Calculated properties

When wolframite-type scandium niobate in #13 is calculated with r2SCAN meta-GGA, the length of lattice vector a is 4.828 Å, the unit-cell parameter b is 5.695 Å, the length of lattice vector c is 5.101 Å, the ρ is 4.781 g/cm3, the mean nearest-neighbor separation is 1.944 Å and the angle between the a and c axes of the conventional cell is 91.13 degrees.
We ran DFT (PBEsol) on rhombohedral perovskite lanthanum chromium oxide and found that its length of lattice vector a is 5.478 Å, its length of lattice vector c is 13.12 Å, its ρ is 6.981 g/cm3, its mean nearest-neighbor separation is 2.043 Å, its shortest La–neighbor distance in the first coordination shell is 2.417 Å and its maximum first-shell bond length around lanthanum is 2.718 Å. As measured, it has a = 5.53, c = 13.354 Å (diffraction). As measured, LaCrO3 (Pnma) has a density of 6770 kg/m³ (298 K, from lattice constants).
We ran rev-vdW-DF2 on WMoTe4 in P-6m2 (+3% biaxial strain in the (0001) plane) and found that its length of lattice vector a is 3.656 Å, its length of lattice vector c is 13.89 Å, its ρ is 8.160 g/cm3, its mean nearest-neighbor separation is 2.761 Å, its shortest Mo–neighbor distance in the first coordination shell is 2.760 Å and its maximum first-shell bond length around molybdenum is 2.760 Å.
We ran DFT (PBE) on an atomically thin sheet of ordered GaSe0.5S0.5 and found that its length of lattice vector a is 3.731 Å, its mean nearest-neighbor separation is 2.437 Å, its thickness d from the bottommost to the topmost atom is 4.751 Å, its shortest Se–neighbor distance in the first coordination shell is 2.476 Å and its maximum first-shell bond length around selenium is 2.476 Å.
We ran r2SCAN+rVV10 on AlB2N3 in #12 (P = 0.5 GPa) and found that its length of lattice vector a is 13.57 Å, its unit-cell parameter b is 2.659 Å, its length of lattice vector c is 8.058 Å, its ρ is 2.472 g/cm3, its mean nearest-neighbor separation is 1.486 Å and its shortest B–neighbor distance in the first coordination shell is 1.409 Å.
We ran DFT (PBE) on hexagonal cadmium telluride (under uniaxial strain of -0.5% in the [0001] direction) and found that its length of lattice vector a is 4.682 Å, its length of lattice vector c is 7.628 Å, its ρ is 5.505 g/cm3, its mean nearest-neighbor separation is 2.864 Å, its shortest Te–neighbor distance in the first coordination shell is 2.864 Å and its maximum first-shell bond length around tellurium is 2.866 Å. When unstrained CdTe (wurtzite, P63mc) is measured, a = 4.57, c = 7.47 Å (298 K) and the density is 5.9 g/cm³ (300 K).
When BaBiO2Br in #107 (under uniaxial strain of +2% in the [110] direction) is calculated with DFT (PBEsol), the length of lattice vector a is 4.095 Å, the length of lattice vector c is 13.42 Å, the ρ is 6.766 g/cm3, the mean nearest-neighbor separation is 2.549 Å, the shortest Bi–neighbor distance in the first coordination shell is 2.251 Å and the maximum first-shell bond length around bismuth is 2.251 Å.
We ran rev-vdW-DF2 on WBiI in #187 (P = 2 GPa) and found that its length of lattice vector a is 3.367 Å, its length of lattice vector c is 14.98 Å, its ρ is 11.73 g/cm3, its mean nearest-neighbor separation is 2.854 Å, its shortest W–neighbor distance in the first coordination shell is 2.819 Å and its maximum first-shell bond length around tungsten is 2.889 Å.
When AgO (silver(I,III) oxide) in #131 ((001) biaxial strain, ε = +1.5%) is calculated with DFT (PBEsol), the length of lattice vector a is 3.275 Å, the length of lattice vector c is 5.394 Å, the ρ is 7.111 g/cm3, the mean nearest-neighbor separation is 2.121 Å, the shortest Ag–neighbor distance in the first coordination shell is 2.121 Å and the maximum first-shell bond length around silver is 2.121 Å. Measurements on unstrained AgO (P21/c) find a density of 7.483 g/cm³ (298 K).
We ran DFT (PBE) on Al2CS in #160 and found that its length of lattice vector a is 3.455 Å, its length of lattice vector c is 18.23 Å, its ρ is 2.591 g/cm3, its mean nearest-neighbor separation is 2.044 Å, its shortest C–neighbor distance in the first coordination shell is 1.915 Å and its maximum first-shell bond length around carbon is 2.027 Å.
We ran DFT (PBEsol) on KBe2BO3F2 in #155 (P = 10 GPa) and found that its length of lattice vector a is 4.411 Å, its length of lattice vector c is 14.27 Å, its ρ is 3.190 g/cm3, its mean nearest-neighbor separation is 1.561 Å, its shortest F–neighbor distance in the first coordination shell is 1.497 Å and its maximum first-shell bond length around fluorine is 1.497 Å. Experiment gives KBe2BO3F2 (R32) at ambient pressure a = 4.427, c = 18.744 Å and a density of 2.4 g/cm³ (single crystal).
When ordered Sn0.2Si0.8C in #82 (P = 12 GPa) is calculated with DFT (PBEsol), the length of lattice vector a is 6.956 Å, the length of lattice vector c is 4.416 Å, the ρ is 4.525 g/cm3, the mean nearest-neighbor separation is 1.881 Å, the shortest Si–neighbor distance in the first coordination shell is 1.852 Å and the maximum first-shell bond length around silicon is 1.882 Å.
When Ti2PtPdSi4 in Pm is calculated with r2SCAN meta-GGA, the length of lattice vector a is 4.718 Å, the unit-cell parameter b is 3.767 Å, the length of lattice vector c is 6.633 Å, the ρ is 7.178 g/cm3, the mean nearest-neighbor separation is 2.435 Å and the angle between the a and c axes of the conventional cell is 90.66 degrees.
We ran DFT (PBEsol) on HfPb in #221 and found that its length of lattice vector a is 3.571 Å, its ρ is 14.06 g/cm3 and its mean nearest-neighbor separation is 3.093 Å.
We ran DFT (PBE) on CrZrF6 in #225 and found that its length of lattice vector a is 8.250 Å, its ρ is 3.043 g/cm3 and its mean nearest-neighbor separation is 2.038 Å.
We ran r2SCAN meta-GGA on HfZrNb2N4 in #25 ((001) biaxial strain, ε = +2%) and found that its length of lattice vector a is 3.124 Å, its unit-cell parameter b is 5.625 Å, its length of lattice vector c is 5.249 Å, its ρ is 9.210 g/cm3, its mean nearest-neighbor separation is 2.241 Å and its shortest Nb–neighbor distance in the first coordination shell is 2.247 Å.
We ran PBE+D3(BJ) on ordered W0.5Mo0.5Se2 in #187 ((0001) biaxial strain, ε = +1.6%) and found that its length of lattice vector a is 3.332 Å, its length of lattice vector c is 12.68 Å, its ρ is 8.114 g/cm3, its mean nearest-neighbor separation is 2.542 Å, its shortest W–neighbor distance in the first coordination shell is 2.546 Å and its maximum first-shell bond length around tungsten is 2.546 Å.
We ran r2SCAN+rVV10 on alpha-tin(II) sulfide and found that its length of lattice vector a is 11.22 Å, its unit-cell parameter b is 3.962 Å, its length of lattice vector c is 4.436 Å, its ρ is 5.076 g/cm3, its mean nearest-neighbor separation is 2.633 Å and its shortest interatomic distance involving Sn is 2.633 Å. Experiment gives SnS (Pnma) a = 4.329 Å (orthorhombic, a, setting, XRD, on the paper's own axes) and a density of 5.22 g/cm³ (herzenbergite).
When ordered GaP0.75As0.25 in #38 (under uniaxial strain of +2.25% in the [100] direction) is calculated with DFT (PBEsol), the length of lattice vector a is 3.974 Å, the unit-cell parameter b is 7.766 Å, the length of lattice vector c is 10.87 Å, the ρ is 4.424 g/cm3, the mean nearest-neighbor separation is 2.368 Å and the shortest P–neighbor distance in the first coordination shell is 2.352 Å.
We ran DFT (PBE) on InGa2AlO6 in #146 ((0001) biaxial strain, ε = +3%) and found that its length of lattice vector a is 5.297 Å, its length of lattice vector c is 13.38 Å, its ρ is 5.780 g/cm3, its mean nearest-neighbor separation is 1.986 Å, its shortest Ga–neighbor distance in the first coordination shell is 1.981 Å and its maximum first-shell bond length around gallium is 2.172 Å.
We ran DFT (PBEsol) on Ba3SrTa2O9 in #164 ((11-20) biaxial strain, ε = +2%) and found that its length of lattice vector a is 6.013 Å, its length of lattice vector c is 7.727 Å, its ρ is 7.018 g/cm3, its mean nearest-neighbor separation is 2.178 Å, its shortest Ba–neighbor distance in the first coordination shell is 2.845 Å and its maximum first-shell bond length around barium is 3.043 Å. In experiments on unstrained Ba3SrTa2O9 (P-3m1), a = 5.95, c = 7.47 Å (powder).
When MnCu2O3 in #59 is calculated with PBE+U, the length of lattice vector a is 4.092 Å, the unit-cell parameter b is 9.659 Å and the length of lattice vector c is 3.412 Å.
We ran DFT (PBEsol) on ordered Ga0.5Al0.5P in #156 (under uniaxial strain of -2% in the [11-20] direction) and found that its length of lattice vector a is 3.847 Å, its length of lattice vector c is 6.353 Å, its ρ is 3.280 g/cm3, its mean nearest-neighbor separation is 2.346 Å, its shortest Ga–neighbor distance in the first coordination shell is 2.345 Å and its maximum first-shell bond length around gallium is 2.362 Å.
When TaW5N6 in #6 ((001) biaxial strain, ε = +1.6%) is calculated with r2SCAN meta-GGA, the length of lattice vector a is 5.862 Å, the unit-cell parameter b is 2.917 Å, the length of lattice vector c is 7.517 Å, the ρ is 15.56 g/cm3, the mean nearest-neighbor separation is 2.172 Å and the shortest W–neighbor distance in the first coordination shell is 2.152 Å.
When La2NiTi3O10 in #119 is calculated with DFT (PBEsol), the length of lattice vector a is 3.787 Å, the length of lattice vector c is 25.80 Å, the ρ is 5.747 g/cm3, the mean nearest-neighbor separation is 1.972 Å, the shortest O–neighbor distance in the first coordination shell is 1.820 Å and the maximum first-shell bond length around oxygen is 1.950 Å.
When ordered SnSe0.4Te0.6 in #166 (under uniaxial strain of +2.4% in the [0001] direction) is calculated with r2SCAN meta-GGA, the length of lattice vector a is 4.373 Å, the length of lattice vector c is 55.10 Å, the ρ is 6.191 g/cm3, the mean nearest-neighbor separation is 3.108 Å, the shortest Te–neighbor distance in the first coordination shell is 3.174 Å and the maximum first-shell bond length around tellurium is 3.180 Å.
We ran DFT (PBEsol) on Sn4C3Ge in #156 and found that its length of lattice vector a is 3.667 Å, its length of lattice vector c is 12.68 Å, its ρ is 6.560 g/cm3, its mean nearest-neighbor separation is 2.240 Å, its shortest C–neighbor distance in the first coordination shell is 2.183 Å and its maximum first-shell bond length around carbon is 2.225 Å.
We ran PBE+D3(BJ) on WMo2VSe8 in #187 ((0001) biaxial strain, ε = +1.5%) and found that its length of lattice vector a is 3.331 Å, its length of lattice vector c is 25.07 Å, its ρ is 7.297 g/cm3, its mean nearest-neighbor separation is 2.527 Å, its shortest Mo–neighbor distance in the first coordination shell is 2.536 Å and its maximum first-shell bond length around molybdenum is 2.537 Å.
When tetragonal strontium dicarbide (under uniaxial strain of +3% in the [001] direction) is calculated with DFT (PBE), the length of lattice vector a is 4.100 Å, the length of lattice vector c is 7.010 Å, the ρ is 3.147 g/cm3, the mean nearest-neighbor separation is 1.801 Å, the shortest C–neighbor distance in the first coordination shell is 1.264 Å and the maximum first-shell bond length around carbon is 1.264 Å. In experiments on unstrained SrC2 (I4/mmm), the density is 3.19 g/cm³ (pycnometry). In experiments on unstrained SrC2 (tetragonal, I4/mmm), a = 4.11, c = 6.68 Å.
When PdNiGe2 in #11 ((010) biaxial strain, ε = -3%) is calculated with DFT (PBEsol), the length of lattice vector a is 5.355 Å, the unit-cell parameter b is 3.658 Å, the length of lattice vector c is 5.808 Å, the ρ is 9.060 g/cm3, the mean nearest-neighbor separation is 2.375 Å and the shortest Ge–neighbor distance in the first coordination shell is 2.312 Å.
When Ta4MnP in #124 is calculated with DFT (PBE), the length of lattice vector a is 6.156 Å and the length of lattice vector c is 5.071 Å.
We ran DFT (PBE) on AlB2P3 in #156 (under uniaxial strain of +1% in the [0001] direction) and found that its length of lattice vector a is 3.409 Å, its length of lattice vector c is 8.731 Å, its ρ is 2.675 g/cm3, its mean nearest-neighbor separation is 2.043 Å, its shortest Al–neighbor distance in the first coordination shell is 2.247 Å and its maximum first-shell bond length around aluminum is 2.411 Å.